First-principles data

| formula | space group | case | functional | result | expt. |
|---|---|---|---|---|---|
| vacancy-ordered double perovskite potassium hexabromopalladate(IV) | - | - | rev-vdW-DF2 | calculated min. direct gap 0.28 eV | - |
| BaAl<sub>2</sub>TeSe<sub>6</sub> | P1 | - | GGA-PBE | formation energy -0.82 eV atom⁻¹ | - |
| HfSe2S | P21/m | - | a calculation of effective masses (r2SCAN on HSE06+D3's structure, without spin-orbit coupling) | hole effective mass in the lightest direction 0.40 mₑ; effective hole mass m<sub>h</sub>* along the direction of largest mass 8.47 mₑ; splitting between the top two valence bands at the VBM 0.18 eV; minimum interband spacing to the next-higher band over near-edge electron states 0.12 eV; minimum energy spacing between the highest and second-highest valence bands near the band edge 0.03 eV; energy separation between the CBM and the opposite-spin conduction band edge 0.00 eV | - |
| RbTaOCl4 | P4 | - | r2SCAN+rVV10 | lowest zone-centre optical mode frequency 73 1/cm; maximum phonon frequency ω<sub>max</sub> at Γ (with NAC) 785 1/cm; mean polar phonon frequency 112 1/cm | - |
| BaLaAgTe<sub>3</sub> (barium lanthanum silver telluride) | Cmcm | - | r²SCAN | net magnetization 0.00 μB/atom | - |
| TaFe2 | I4/mmm | - | r²SCAN | net magnetization 1.22 μB/atom | - |
| Li<sub>2</sub>HgSiTe<sub>4</sub> | I-42m | gap: HSE06, wavelength: 2000, thickness: 500 | r2SCAN+rVV10 with independent particles and HSE06's gap, at 2000 nm | refractive index n at 2000 nm (below the direct band gap) 2.78; optical birefringence at λ = 2000 nm (provided ħω is below the direct bandgap) 0.151 | - |
| Na<sub>2</sub>ZnS<sub>2</sub> (sodium zinc sulfide) | Ibam | temperature: 300, bands: hse06, carriers: holes, doping: 19 | r2SCAN's bands fitted to HSE06's (with spin-orbit coupling) | SOC-included HSE06 gap of the input bands 3.47 eV | - |
| bismuth oxide fluoride (BiOF) | Pbcm | - | r2SCAN+D4 | crystal density 9.30 g cm⁻³ | BiOF (zavaritskite, P4/nmm): density 9 g/cm³ (measured specific gravity) |
| CsNa<sub>2</sub>Bi intermetallic | Pmmn | - | HSE | calculated min. direct gap 0.49 eV | - |
| potassium hexafluoronickelate (K<sub>2</sub>NiF<sub>6</sub>) | Fm-3m | - | r2SCAN+rVV10 | formation energy -2.53 eV atom⁻¹ | formation enthalpy -1963 kJ/mol (at 298 K, by solution calorimetry) |
| CsRh<sub>3</sub>PbS<sub>2</sub> (cesium rhodium lead sulfide) | R-3m | - | GGA-PBEsol | crystal density 6.55 g cm⁻³; density of states at the Fermi level 0.68 per eV per atom | - |
| La2BeSi5 | Amm2 | - | r2SCAN+rVV10 | formation energy -0.40 eV atom⁻¹ | - |
| ordered Ba<sub>0.5</sub>Ca<sub>0.5</sub>SiO<sub>3</sub> | P4/mmm | - | r²SCAN | formation energy -2.89 eV atom⁻¹ | - |
| LiTiNbN<sub>3</sub> (lithium titanium niobium nitride) | Imm2 | - | r²SCAN | net magnetization 0.00 μB/atom | - |
| NaCl-type tin(II) telluride(110) surface | - | - | r2SCAN+rVV10 | γ<sub>surf</sub> 0.41 J/m^2 | - |